DFT results

compound	symmetry	system	experiment	functional	remark	result
MgMoAu2	P4/mmm, #123	at the lattice parameters of MgMoIr2	-	DFT (PBEsol)	-	density of states within about 0.2 eV of the Fermi level 0.420 states/eV per atom; mean Fermi velocity 5.771 10⁵ m/s
Sc2Ni2Pb	Immm, #71	-	-	DFT (PBEsol)	-	lowest optical phonon at the zone centre (negative if imaginary) 69.79 cm⁻¹
c-Zr3N4	I-43d, #220	biaxially strained by +1% in the (110) plane	unstrained Zr3N4 (cubic (c-Zr3N4), I-43d): band gap = 1.6 eV	AM05	-	calculated band gap 0.67 eV
GdCo2IrPt2	Imma, #74	-	-	DFT (PBEsol)	-	net magnetic moment 1.52 μB per atom
Ir4Bi4Se3S	R3, #146	-	-	PET-MAD-S 1.6 (machine-learned potential)	-	volume 21.0 Å³ per atom
NbPd2	Immm	-	-	r2SCAN+rVV10	-	formation energy -0.45 eV per atom
Pt5ZnAl2	Cmmm, #65	-	-	rMS-RPBEl	-	density of states within about 0.2 eV of the Fermi level 0.164 states/eV per atom
LaAgCuZn3	Amm2	-	-	r2SCAN+D4	-	volume 17.8 Å³ per atom
K3RbSnGeAs4	P1, #1	-	-	vdW-DF2	-	hole mass (harmonic mean over directions) 1.282 m_e
CdZn6Te7	R3m, #160	-	-	HISS+SOC	-	calculated smallest direct gap 2.048 eV
L10 VRh	-	-	-	DFT (PBEsol)	-	density of states within about 0.2 eV of the Fermi level 1.075 states/eV per atom; mean Fermi velocity 4.452 10⁵ m/s; shear modulus (Hill average) 109.0 GPa; Young's modulus (Hill average) 286.9 GPa; elastic constant C11 462.0 GPa; elastic constant C12 119.7 GPa
Ba2CaTaSe6	C2/m	-	-	OFR2	-	density of states within about 0.2 eV of the Fermi level 0.401 states/eV per atom
Cs2ScAlTe4	C2	-	-	r2SCAN meta-GGA	-	lattice constant a 8.455 Å; lattice constant b 13.62 Å; lattice constant c 6.628 Å; density 4.016 g/cm³; mean distance to the nearest neighbour 2.996 Å; β of the conventional cell 113.2 °
Pd5AgS	P4/mmm, #123	-	-	optB88-vdW	-	volume 16.1 Å³ per atom
Ba3SrMg2P4	Cm, #8	-	-	DFT (PBEsol)	-	formation energy -1.05 eV per atom
rhombohedral BaTiO3	R3m	+0.8% biaxial strain in the (11-20) plane	-	BEEF-vdW	-	energy relative to the unstrained cell 0.902 meV/atom; mean in-plane stress, positive in tension 1.547 GPa
YMnFeGe2	I-4m2, #119	-	-	DFT (PBEsol)	-	net magnetic moment 0.59 μB per atom
PbSO	P21212, #18	-	-	MACE-MPA-0 (machine-learned potential)	doubtful: it relaxed to a cell whose proportions differ from the given one's by over 8%	volume 22.9 Å³ per atom
LiLa2AgO2Se2	P-4m2, #115	-	-	r2SCAN+D3(BJ)-ATM	-	lowest optical phonon at the zone centre (negative if imaginary) 55.81 cm⁻¹; mean electronic relative permittivity 5.999; long-wavelength refractive index (mean over directions) 2.449
YAgSe2	P212121, #19	-	-	DFT (PBEsol)	-	calculated band gap 1.02 eV
Hf2GaBi3	P-4m2, #115	biaxially strained by -4.5% in the (001) plane	-	WC	-	volume 22.5 Å³ per atom
MgPbF6	Fm-3m, #225	-	MgPbF6 (R-3): volume = 13.88 Å³/atom (diffraction)	DFT (PBEsol)	-	volume 16.6 Å³ per atom
Nb2Ge	P-62m, #189	-	-	DFT-LDA	-	density of states within about 0.2 eV of the Fermi level 0.963 states/eV per atom
Ca2ZnCd3Ga2Al2	C2, #5	-	-	r2SCAN meta-GGA	-	density 5.230 g/cm³; mean distance to the nearest neighbour 2.721 Å; lattice constant a 6.058 Å; lattice constant b 11.64 Å; lattice constant c 6.093 Å; β of the conventional cell 91.34 °